Zn₃SbI₃ [#6] by HSE06 -> calculated widest gap near the Fermi level 1.830 eV, calculated gap between filled and empty levels 1.830 eV
MgB₇ [#74] by HSEsol -> calculated widest gap near the Fermi level 2.142 eV, calculated gap between filled and empty levels 2.142 eV; vs observed: band gap 1.9 eV (single crystal, UV-vis spectroscopy)
AuBaSbTe₃ [#11] by r²SCAN -> calculated widest gap near the Fermi level 0.427 eV, calculated gap between filled and empty levels 0.427 eV
CdPbOCl₂ [#14] by HSE06 -> calculated widest gap near the Fermi level 4.448 eV, calculated gap between filled and empty levels 4.448 eV
X2 phase Y₂SiO₅, Pb atom occupying an Y lattice site (6-fold site), sublattice concentration 1/8 by DD-RSH-CAM -> calculated widest gap near the Fermi level 3.697 eV, calculated gap between filled and empty levels 2.415 eV, net spin moment of the cell 1 μB, largest spin moment on one atom 0.346 μB; vs observed: undoped Y2SiO5 (C2/c): optical gap 6.69 eV (8 K)
Ag₂BeSiSe₄ [#82], S atom occupying a Se lattice site, sublattice concentration 1/16 by HSE06 -> calculated widest gap near the Fermi level 2.504 eV, calculated gap between filled and empty levels 2.504 eV
ScBa₂AsO₆ [#225] by DD-r²SCANH -> calculated widest gap near the Fermi level 5.559 eV, calculated gap between filled and empty levels 5.559 eV
AlGa₃Cu₄O₈ [#164], N atom occupying an O lattice site (site 1 of 4), 3.12% N-doped by HSE06 -> calculated widest gap near the Fermi level 2.130 eV, calculated gap between filled and empty levels 0.000 eV
Al₂In₅As₇ [#119], neutral As-on-In antisite (site 1 of 3), supercell of 28 atoms by LC-ωPBE -> calculated widest gap near the Fermi level 4.020 eV, calculated gap between filled and empty levels 4.020 eV
RuTiO₃ [#148], neutral C interstitial, supercell of 40 atoms by r²SCAN -> calculated widest gap near the Fermi level 0.412 eV, calculated gap between filled and empty levels 0.412 eV
GeS2 [Fdd2] by DD-r²SCANH -> calculated widest gap near the Fermi level 4.432 eV, calculated gap between filled and empty levels 4.432 eV; vs observed: GeS2 (phase not stated): band gap 3.4 eV
elpasolite Cs2NaLaCl6 [Fm-3m], neutral Cs vacancy, 30-atom cell by HSE06 (remark: doubtful: the cell's symmetry or starting geometry may have kept it from a lower structure) -> calculated widest gap near the Fermi level 6.353 eV, calculated gap between filled and empty levels 0.000 eV, largest spin moment on one atom 0.070 μB